rhombohedral Al4C3 (#166), (11-20) slab, 6.7 Å film by PBE+D3(BJ) (remark: doubtful: it includes the strain energy of another functional's geometry) => surface energy per unit area 2.31 J/m2
hexagonal MoN (#194), Sn_Mo (site 1 of 2), 1 in 16 by GGA-PBE (remark: doubtful: it includes the strain energy of another functional's geometry) => substitution energy 4.11 eV
orthorhombic SnSiGe2 (#44) by r²SCAN => volume per atom 24.9 Å^3/atom
tetragonal LaYAl2O6 (#121) by GGA-PBEsol => enthalpy of formation -3.43 eV/atom
orthorhombic Ga2AlP2Sb (#44), neutral P_i, under -2.25% of biaxial strain in the (001) plane ({001} on the underlying tetragonal axes), 30-atom cell, from the pure elements by MACE-MPA-0+D3(BJ) (machine-learned potential) => formation enthalpy 2.18 eV
monoclinic Zr2TiPdSi4 (#6), Ga_Si (site 2 of 4), 12.5% Ga by RPBE => electronic DOS in a window of about ±0.4 eV centered on the Fermi energy 0.550 states/eV per atom
rhombohedral K2Bi3Pb (#166) by vdW-DF-cx => volume per atom 35.7 Å^3/atom
tetragonal SnSiO4 (#113), (100) slab, 6.8 Å film by GGA-PBE => ionization potential 7.66 eV
SnSi3C4 (P-43m), Ga substituting for Si, 1 in 12 by PBE+D3(BJ) (remark: doubtful) => net spin magnetisation per cell 0.369 Bohr magnetons, maximum site-projected spin moment 0.049 Bohr magnetons
orthorhombic Hf4Al3 (#65), Cd_Al, 1 in 12 by GGA-PBEsol => electronic DOS in a window of about ±0.4 eV centered on the Fermi energy 0.510 states/eV per atom
monoclinic Na2ZnSnO4 (#12), (010) slab, 4.7 Å film by GGA-PBEsol => ionization potential 4.16 eV
zinc-blende GaAs (F-43m), neutral Ga-on-As antisite, 32-atom cell by GGA-PBE (remark: doubtful: the moment doesn't fit the electron count, so bands are partly filled on this k-mesh) => net spin magnetisation per cell 0.886 Bohr magnetons, maximum site-projected spin moment 0.092 Bohr magnetons
tetragonal BaCu2S2 (#139), (100) slab, 7.7 Å film by GGA-PBE => theoretical direct band gap 0.527 eV [measured: bulk BaCu2S2 (α, Pnma): band gap = 2.3 eV]
hexagonal Cu3Sn (#194), Ag_Cu, 1 in 18 by GGA-PBEsol => electronic DOS in a window of about ±0.4 eV centered on the Fermi energy 0.260 states/eV per atom
orthorhombic GaAlAsP (#24) by SevenNet-l3i5 (machine-learned potential) => transverse wave speed cT in a polycrystalline solid 3.032 km/s, elastic Debye temperature θD 358.9 K
tetragonal Ba2TiRuO6 (#123), Nb_Ti, 1 in 4 by r²SCAN => electronic DOS in a window of about ±0.4 eV centered on the Fermi energy 0.163 states/eV per atom, spin polarization P close to the Fermi level -61.03 %, maximum site-projected spin moment 1.030 Bohr magnetons
SiGe7 (Cm) by r²SCAN => electronic DOS in a window of about ±0.4 eV centered on the Fermi energy 0.034 states/eV per atom
In5GaP4As2 (P1) by GGA-PBEsol => length of lattice vector a 4.158 Å, b lattice parameter 7.197 Å, lattice parameter c 10.98 Å
triclinic Hf3ZrO4S2Te2 (#1) by r²SCAN (remark: doubtful: it includes the strain energy of another functional's geometry) => enthalpy of formation -2.47 eV/atom
antiferrodistortive SrTiO3, (100) slab, 8.3 Å film by r²SCAN+D3(BJ)-ATM => theoretical direct band gap 2.848 eV [measured: bulk SrTiO3 (I4/mcm): band gap = 3.2 eV (single crystal, 4.2 K, spectroscopic ellipsometry)]
rhombohedral ScGeSbTe4 (#160) by rev-vdW-DF2 => volume per atom 30.0 Å^3/atom
trigonal Mg2AsI (#156), (11-20) slab, 6.2 Å film by SCAN => ionization potential 4.99 eV
vacancy-ordered double perovskite Cs2PtI6, Fe_Pt, 1 in 4 by r²SCAN (remark: doubtful: the moment doesn't fit the electron count, so bands are partly filled on this k-mesh) => net spin magnetisation per cell 5.498 Bohr magnetons, maximum site-projected spin moment 3.825 Bohr magnetons
cubic MnS2 (#205), (001) slab, 5.5 Å film by DFT-LDA (remark: doubtful) => work function 5.01 eV